{"compound": "tetragonal Si2TeSe3", "space_group": "P42nm", "method": "r2SCAN+rVV10", "B0 [GPa]": 31}
{"compound": "clinopyroxene ZnSiO3", "space_group": "C2/c", "method": "r2SCAN+rVV10", "B0 [GPa]": 99, "experiment": "bulk modulus = 73.9 GPa (single crystal, single-crystal X-ray P-V data to 1.92 GPa)"}
{"compound": "orthorhombic InSr7", "space_group": "Pnma", "method": "r²SCAN", "B0 [GPa]": 13}
{"compound": "tetragonal ZrSrSb", "space_group": "P4/nmm", "method": "r²SCAN", "B0 [GPa]": 53}
{"compound": "hexagonal Lu48Er15Si", "space_group": "P-6m2", "method": "PBEsol", "B0 [GPa]": 50}
{"compound": "trigonal TcMo8S15", "space_group": "P3m1", "method": "r2SCAN+rVV10", "B0 [GPa]": 64}
{"compound": "orthorhombic cadmium hydroxyfluoride", "space_group": "Pnma", "method": "r2SCAN+rVV10", "B0 [GPa]": 59}
{"compound": "Co21Cu6Al25Ge2", "space_group": "R-3m", "method": "r²SCAN", "B0 [GPa]": 164}
{"compound": "tetragonal Al2SrLi2O2N2", "space_group": "P42/m", "method": "r2SCAN+rVV10", "B0 [GPa]": 119}
{"compound": "Au", "space_group": "P63/mmc", "method": "r2SCAN+rVV10", "B0 [GPa]": 117, "experiment": "Au (Fm-3m): bulk modulus = 169 GPa (298 K)"}
{"compound": "monoclinic NdThGeTaO8", "space_group": "C2", "method": "r²SCAN", "B0 [GPa]": 164}
{"compound": "orthorhombic W2Mg3O10", "space_group": "Pbcn", "method": "r²SCAN", "B0 [GPa]": 132}
{"compound": "tetragonal Al2CuTi", "space_group": "P4/mmm", "method": "r²SCAN", "B0 [GPa]": 127}
{"compound": "Ir3Pd13Sb16", "space_group": "P-3m1", "method": "r²SCAN", "B0 [GPa]": 123}
{"compound": "monoclinic Cu4BiLi2O8", "space_group": "P2/c", "method": "r²SCAN", "B0 [GPa]": 65}
{"compound": "HfRuSb", "space_group": "F-43m", "method": "r²SCAN", "B0 [GPa]": 154}